DFT results

MoTe$_2$ (space group Pa-3)
functional: PET-OMat-S (machine-learned potential)
volume: 25.5 Å³ per atom
lab value: MoTe2 (P63/mmc): volume 24.96 Å³/atom (diffraction)

As$_5$Li$_{18}$Sb (space group P-62m)
functional: AM05
volume: 16.6 Å³ per atom

O$_2$Ti (space group P6$_2$22)
functional: PBEsol+U
volume: 20.2 Å³ per atom
lab value: O2Ti (P42/mnm): volume 10.41 Å³/atom (diffraction)

Au3AgIn (space group P3m1)
functional: DFT (PBE)
volume: 21.0 Å³ per atom

FeMnNiPt (space group R3m)
functional: DFT (PBEsol)
remark: not the ground state
volume: 12.7 Å³ per atom

Al$_2$LaPd$_2$ (space group P4/nmm)
functional: PET-OMAD-S (machine-learned potential)
volume: 19.2 Å³ per atom

C$_2$HfSi (space group R3m)
functional: DFT (PBE)
volume: 13.3 Å³ per atom

Br$_3$CdRb (space group Pm-3m)
functional: AM05
volume: 33.9 Å³ per atom

Sb2STe2 (space group R3m)
functional: PBE+D3(BJ)
volume: 28.4 Å³ per atom

CsCl-type MgPd (space group Pm-3m)
functional: EAM (force field)
volume: 18.0 Å³ per atom
lab value: volume 15.78 Å³/atom (diffraction)

CdSe$_2$Zn (space group R3m)
functional: DFT (PBEsol)
volume: 25.2 Å³ per atom

HfNi$_2$Sn$_2$Ti (space group Pmn2$_1$)
functional: PET-OMat-S (machine-learned potential)
volume: 18.3 Å³ per atom

PdS$_2$ (space group Pbca)
functional: WC
volume: 17.7 Å³ per atom
lab value: volume 18.99 Å³/atom (diffraction)

kyawthuite (BiO$_4$Sb)
functional: DFT (PBE)
volume: 13.7 Å³ per atom
lab value: volume 12.86 Å³/atom (293 K, diffraction)

AlIn2GaAsP3 (space group Cm)
functional: PET-OMat-S+D3(BJ) (machine-learned potential)
volume: 23.4 Å³ per atom

Pb2SnSe2Te (space group I4/mmm)
functional: DFT-LDA
volume: 28.2 Å³ per atom

CuPd$_2$Rh$_3$ (space group P-62m)
functional: DFT (PBE)
volume: 14.3 Å³ per atom

tetragonal rutile O$_2$Sn
functional: revPBE+D3(BJ)
volume: 12.5 Å³ per atom
lab value: volume 11.92 Å³/atom (diffraction)

Ag$_4$Bi$_4$SSe$_7$ (space group R3m)
functional: PET-OMat-S (machine-learned potential)
volume: 24.9 Å³ per atom

S$_5$Se$_2$TeZn$_8$ (space group Pm)
functional: DFT (PBE)
volume: 22.0 Å³ per atom

L10 FeNi
functional: EAM (force field)
volume: 10.3 Å³ per atom
lab value: volume 11.49 Å³/atom (diffraction)

CCsPTi$_2$ (space group P4mm)
functional: DFT (PBEsol)
volume: 23.8 Å³ per atom

Sc5MnAl2C2 (space group I4/mmm)
functional: DFT (r2SCAN)
volume: 17.4 Å³ per atom

zinc-blende GeSi
functional: MACE-MPA-0 (machine-learned potential)
volume: 21.7 Å³ per atom